Q: What does rSCAN give for C9 Se1 Sr9 Te2 [No. 189]?
A: The orientationally averaged effective hole mass (harmonic average) is 0.662 m₀.

Q: What does r2SCAN give for Ca2 In1 O6 Sb1 [No. 146]?
A: The orientationally averaged effective hole mass (harmonic average) is 2.664 m₀, the G_Hill is 68.63 GPa, the Young's modulus (Voigt–Reuss–Hill average) is 178.3 GPa, the C11 is 276.7 GPa and the C12 is 132.8 GPa.

Q: What does r2SCAN give for wurtzstannite copper cadmium germanium sulfide (+1.6% uniaxial strain along [001])?
A: The orientationally averaged effective hole mass (harmonic average) is 0.477 m₀, the energy relative to the unstrained structure is 1.683 meV per atom and the σ (uniaxial, tension positive) is 1.856 GPa.

Q: What does optB88-vdW give for Ba3 In2 O6 [No. 139] (-0.75% uniaxial strain along [100])?
A: The orientationally averaged effective hole mass (harmonic average) is 1.008 m₀.

Q: What does r2SCAN give for Ge3 H3 O6 Sc1 [No. 160] (at 6 GPa)?
A: The orientationally averaged effective hole mass (harmonic average) is 3.154 m₀.

Q: What does r2SCAN give for CaAl2S4 [I422] (-0.8% uniaxial strain along [100])?
A: The orientationally averaged effective hole mass (harmonic average) is 1.144 m₀, the energy relative to the unstrained structure is 0.206 meV per atom and the σ (uniaxial, tension positive) is -0.325 GPa.

Task: estimate the r2SCAN+rVV10 result for tungsten diselenide (WSe2) [No. 187] (+5.4% shear strain between [11-20] and [1-100]).
Answer: orientationally averaged effective hole mass (harmonic average) 0.914 m₀, energy relative to the unstrained structure 15.03 meV per atom and shear stress component 4.155 GPa
As measured, WSe2 (monolayer, P63/mmc) has a hole mass of 0.45 m_e (monolayer, temperature dependence of Shubnikov-de Haas oscillation amplitude).

Task: estimate the r2SCAN result for PtGeO [Pca21] (remark: doubtful).
Answer: orientationally averaged effective hole mass (harmonic average) 1.615 m₀

Task: estimate the HSE06 result for Au1 La1 O2 [No. 58] (+1% biaxial strain in the (010) plane) (remark: doubtful).
Answer: orientationally averaged effective hole mass (harmonic average) 0.715 m₀

Q: What does v2-sregTM give for CaTa2O6 [C2/m] (remark: doubtful)?
A: The orientationally averaged effective hole mass (harmonic average) is 1.403 m₀.

Q: What does MS0 give for Be3 Cd2 S5 [No. 119]?
A: The orientationally averaged effective hole mass (harmonic average) is 0.541 m₀.

Task: estimate the PBEsol+D3(BJ) result for CdHg3Mg4S2Se6 [Cm] (+1% uniaxial strain along [010]).
Answer: orientationally averaged effective hole mass (harmonic average) 0.238 m₀